When AgInSeTe (R3m) is calculated with SG4, the V/N is 29.9 Å³ per atom.
Experiment gives unstrained SrZnO2 (Pnma) a volume of 13.90 Å³/atom (diffraction). When strontium zinc oxide (R-3m) (+2% (10-10) biaxial strain) is calculated with r2SCAN+D4, the V/N is 18.9 Å³ per atom.
When K2ThSnSe4 (P2/m) is calculated with rev-vdW-DF2, the V/N is 30.9 Å³ per atom.
We ran GFN1-xTB (tight binding) on ordered In0.2Ga0.8P (R3m) and found that its V/N is 23.0 Å³ per atom.
We ran DFT-HSE06 on LiZn2GaO4 (I-42m) and found that its V/N is 11.4 Å³ per atom.
We ran DFT-r2SCAN on Sc2CF2 (P-3m1) and found that its V/N is 12.6 Å³ per atom.
When CsC4N3 (P-1) is calculated with AM05, the V/N is 25.1 Å³ per atom.
We ran DFT (LDA) on PtNi (R-3m) (+0.5% biaxial strain in the (11-20) plane) and found that its V/N is 12.8 Å³ per atom.